Calculated properties

We ran PBEsol on neutral Kr in an interstitial position in ordered Ba₀.₅Ca₀.₅ (R3̄m, no. 166) (32-atom supercell, Ca-rich conditions) and found that its E_f is 1.83 eV.
When the (010) surface of Y4AlSe2 (Cmcm) (13.2 Å film) is calculated with PBEsol, the work function φ is 3.07 eV.
We ran HISS on Ba3NF3 (P21/m) and found that its theoretical minimum direct band gap is 2.974 eV.
When NbScO₄ (C2/c, no. 15) is calculated with HISS, the theoretical minimum direct band gap is 5.965 eV. In experiments on NbScO4 (monoclinic wolframite-type, P2/c), the band gap is 4.8 eV (powder, UV-vis diffuse reflectance).
When the (100) surface of AuRuNb (Cmcm, no. 63) (t_film = 9.2 Å) is calculated with r2SCAN, the γ_surf is 2.15 J/m².
We ran AM05 on the (11-20) surface of SrAu3 (R-3m) (9.3 Å film) and found that its work function φ is 3.80 eV.
When the (0001) surface of Ni3Sn-type La3Al (P63/mmc) (13.4 Å film) is calculated with WC, the work function φ is 2.55 eV.
We ran r2SCAN on the (110) surface of RuIr2NiAl4 (P4mm) (10.5 Å film) and found that its mean NN distance is 2.507 Å, its slab thickness between the outermost nuclei is 8.613 Å and its minimum atomic pair distance r_min is 2.388 Å.
When AuPt₃Sr₂Ge₄ (P4̄m2, no. 115) is calculated with r²SCAN+SOC, the density of states within about 0.4 eV of the Fermi energy is 0.412 states/eV per atom.
We ran GAM on an As substitutional on Sn (next to 2 Si and 2 Sn) in Sn₂GeSi₁₁ (P1, no. 1) (1 of 4 replaced) (remark: doubtful: it includes the strain energy of another functional's geometry) and found that its energy of substitution is -0.26 eV.
We ran r2SCAN on a neutral Al-on-Y antisite defect in Al₃Sc₂YN₆ (P3̄m1, no. 164) (cell size N_atoms = 48) and found that its average outward displacement of the defect's nearest neighbors is -0.120 Å and its largest displacement magnitude among host-lattice atoms is 0.121 Å.
When a neutral vacant H site (3-fold site) in CsPH (P1, no. 1) (36-atom cell, μi = μi(pure element)) is calculated with r²SCAN+D4, the E_f is 0.65 eV.
When Co₅V₄ (I4/mmm, no. 139) is calculated with r2SCAN, the formation energy is -0.03 eV atom⁻¹.
We ran PBEsol on a neutral vacant Al site in AlGaInN₃ (P3m1, no. 156) (cell size N_atoms = 24) (remark: doubtful: the cell isn't fully relaxed) and found that its theoretical largest gap near EF is 0.340 eV and its theoretical HOMO-LUMO energy gap ΔEHL is 0.000 eV.
We ran PBEsol on a neutral Al-on-Nb antisite defect in Heusler AlCo₂Nb (cell size N_atoms = 32) and found that its density of states within about 0.4 eV of the Fermi energy is 0.531 states/eV per atom, its spin polarization around the Fermi energy is 24.82 %, its total magnetic moment per cell is 13.93 Bohr magnetons and its maximum site-projected spin moment is 0.979 Bohr magnetons.
When the (110) surface of In₂Pd₃Sb (Cmcm, no. 63) (t_film = 12.2 Å) is calculated with HSE06, the work function φ is 4.45 eV.